Computed values

Q: What does HISS+SOC give for In5AsSb4 (010) (#8) (film 4.6 angstroms in thickness)?
A: The computed smallest direct gap is 2.075 eV.

Task: estimate the HSE result for the (010) surface of LiSeAsS (Cm) (10.6 Å film).
Answer: computed smallest direct gap 1.564 eV

Task: estimate the r2SCAN+D4 result for the (100) surface of RaZnPF (P4/nmm) (8.3 Å film).
Answer: computed smallest direct gap 1.418 eV

Q: What does HSE give for Mg2SnSiP4 (#82)?
A: The computed smallest direct gap is 2.329 eV and the hole mass (harmonic mean over directions) is 0.426 m_e.

Task: estimate the GGA-PBEsol result for a (010) film of AgAlTe2 (about 9 Å thick ({110} on the underlying cubic axes), with Se for the outermost Te).
Answer: computed smallest direct gap 1.115 eV

Q: What does revTPSS give for the (100) surface of YNbIr2Sb2 (Pmn21) (8.9 Å film) (remark: doubtful: the gap is so narrow that the bands may be crossed or inverted)?
A: The computed smallest direct gap is 0.087 eV.

Task: estimate the BLYP result for K2HgGeSe4 (100) (#121) (film 15.9 angstroms in thickness).
Answer: computed smallest direct gap 1.839 eV

Task: estimate the HSE result for Pb2CdSn2S5 (11-20) (#166) (film 4.1 angstroms in thickness).
Answer: computed smallest direct gap 2.364 eV

Q: What does sX-LDA give for a 2D form of Ge3AsP2 (#12) (layer number N = 1)?
A: The computed smallest direct gap is 2.136 eV.

Task: estimate the HSE result for SnTaO3 (#5) (remark: doubtful: the gap is so narrow that the bands may be crossed or inverted).
Answer: computed smallest direct gap 0.216 eV

Task: estimate the HSE result for the (100) surface of Pb3Sn2SeTe4 (I4/mmm) (4.5 Å film).
Answer: computed smallest direct gap 1.585 eV

Q: What does HSE06+D3(BJ) give for a 2D form of Mo2S2SeTe (#6) (layer number N = 1)?
A: The computed smallest direct gap is 1.846 eV.

Q: What does HSE give for Ga4N2PAs (010) (#8) (film 3.5 angstroms in thickness)?
A: The computed smallest direct gap is 3.190 eV.

Q: What does HSE06+D3 give for a 2D form of Y2O2BrI (#99) (2-layer slab)?
A: The computed smallest direct gap is 4.873 eV and the hole mass (harmonic mean over directions) is 0.464 m_e.

Task: estimate the HSE03 result for HfPt2S3Se3 (#8).
Answer: computed smallest direct gap 1.491 eV

Task: estimate the GW (G₀W₀@r2SCAN) result for lithium azide (11-20) (#166) (film 4.9 angstroms in thickness) (remark: doubtful).
Answer: computed smallest direct gap 8.362 eV

Q: What does HISS+SOC give for Cs4ZnAs2 (11-20) (#166) (film 15.4 angstroms in thickness)?
A: The computed smallest direct gap is 1.057 eV.

Task: estimate the GGA-PBEsol result for the (001) surface of Pb2SSe (I41/amd) (9.0 Å film).
Answer: computed smallest direct gap 0.580 eV
Measurements on bulk PbS0.5Se0.5 (alloy, Fm-3m) find a band gap of 0.33 eV (300 K).

Task: estimate the HSE result for SrPtTeO6 (#149).
Answer: computed smallest direct gap 4.233 eV

Q: What does HSEsol give for KZnSb (11-20) (#187) (film 6.7 angstroms in thickness)?
A: The computed smallest direct gap is 1.245 eV.

Task: estimate the vdW-DF2 result for a 2D form of Sb3AsSe6 (#11) (layer number N = 1).
Answer: computed smallest direct gap 0.647 eV

Task: estimate the SOGGA result for NaYTl2Cl6 (11-20) (#148) (film 7.5 angstroms in thickness).
Answer: computed smallest direct gap 4.073 eV

Q: What does HSE give for RbTlCdSe2 (010) (#12) (film 4.4 angstroms in thickness)?
A: The computed smallest direct gap is 2.712 eV.

Q: What does HSEsol give for Bi3SeS3 (010) (#11) (film 7.7 angstroms in thickness)?
A: The computed smallest direct gap is 0.973 eV.

Task: estimate the N12-SX result for a thin (100)-oriented layer of RbMgAgTe2 (around 9 Å in thickness).
Answer: computed smallest direct gap 2.190 eV

Q: What does WC give for a 2D form of SnInS2Br (#11) (layer number N = 1)?
A: The computed smallest direct gap is 1.784 eV.

Q: What does HISS+SOC give for YScTe3 (010) (#11) (film 4.2 angstroms in thickness)?
A: The computed smallest direct gap is 2.320 eV.

Q: What does optB88-vdW give for TaNO (001) (#12) (film 12.8 angstroms in thickness)?
A: The computed smallest direct gap is 1.849 eV.
Measurements on bulk TaNO (C2/m) find a smallest direct gap of 2.59 eV (powder, optical).

Q: What does HISS give for the (010) surface of Ba2Se3 (P-1) (19.6 Å film)?
A: The computed smallest direct gap is 2.770 eV.

Task: estimate the HSE result for the (010) surface of TlHfS2F (P21/m) (7.3 Å film).
Answer: computed smallest direct gap 3.388 eV

Task: estimate the HSE result for the (100) surface of PtSnS (Pca21) (15.3 Å film).
Answer: computed smallest direct gap 0.507 eV

Task: estimate the LDA result for a 2D form of InSiS3 (#162) (3-layer slab).
Answer: computed smallest direct gap 1.772 eV